DFT results

## Si7C (space group P-43m), -1.5% biaxial strain in the (001) plane
PBEsol results
density of states within about 0.2 eV of the Fermi level: 0.073 states/eV per atom
energy relative to the unstrained cell: 4.906 meV/atom
mean in-plane stress, positive in tension: -3.052 GPa

## FePd (space group Pm-3m)
PBE results
volume: 14 Å³ per atom

## GaIn4ScN6 (space group C2/m), biaxial ε∥ = -0.8%, (001) plane
PBEsol results
remark: doubtful
hole mass (harmonic mean over directions): 0.642 m_e

## Cr2OSI2 (space group Pmm2), under 3 GPa pressure
r²SCAN+rVV10 results
largest spin moment on one atom: 3.082 μB

## SnPt2Si (space group Pmn21)
PET-OMAD-S (machine-learned potential) results
shear modulus (Hill average): 52.10 GPa
Young's modulus (Hill average): 141.0 GPa
Poisson's ratio (Hill average): 0.353
longitudinal speed of sound in a polycrystal: 4.179 km/s
transverse speed of sound in a polycrystal: 1.990 km/s
elastic Debye temperature: 259.5 K

## Ti3HfSi4 (space group P21/m), P21/m ordering, 30% unlike pairs
MS2 results
density of states within about 0.4 eV of the Fermi level: 0.356 states/eV per atom

## Mn4Te3Se (space group R-3m), +1.5% strain applied along the [0001] axis
PBEsol results
mean transverse strain: -0.483 %

## Al3Ni3Zr2Hf (space group Amm2), (001) plane strained biaxially by +4.5%, remaining dimensions unchanged
MACE-MPA-0 (machine-learned potential) results
energy relative to the unstrained cell: 54.29 meV/atom
mean in-plane stress, positive in tension: 10.80 GPa

## Ru3VZr2Si3 (space group Amm2), uniaxial [001] strain of +4.5%, laterally clamped
SevenNet-0 (machine-learned potential) results
energy relative to the unstrained cell: 25.35 meV/atom
uniaxial stress, positive in tension: 11.25 GPa

## FeAgK2H6 (space group P4/mmm)
PBEsol results
net magnetic moment: 0.2 μB per atom

## Pt2MoNb (space group Pm), biaxial ε∥ = -1%, (001) plane
MACE-MPA-0 (machine-learned potential) results
volume: 16 Å³ per atom

## B-Nb2O5
PBE results
shortest distance from Nb to its first shell of neighbours: 1.806 Å
longest distance from Nb to its first shell of neighbours: 2.245 Å

## ZrPbS3 (space group Pnma), biaxial ε∥ = -2.4%, (010) plane
LDA results
theoretical band gap: 1.1 eV

## K2NiF4-type SnSr2O4 (space group I4/mmm), biaxial ε∥ = -1%, (001) plane
HSE06@PBE results
theoretical smallest direct gap: 4.966 eV
experiment: unstrained SnSr2O4 (Cmce): optical gap = 4.6 eV (roughly, at an unstated temperature, by optical absorption)

## In6Al2N7As (space group Cm)
RPBE results
density of states within about 0.4 eV of the Fermi level: 0.058 states/eV per atom

## K2ClI (space group P4/mmm), lattice fixed to that of Tl2ClI
HSE06@PBE results
theoretical smallest direct gap: 5.209 eV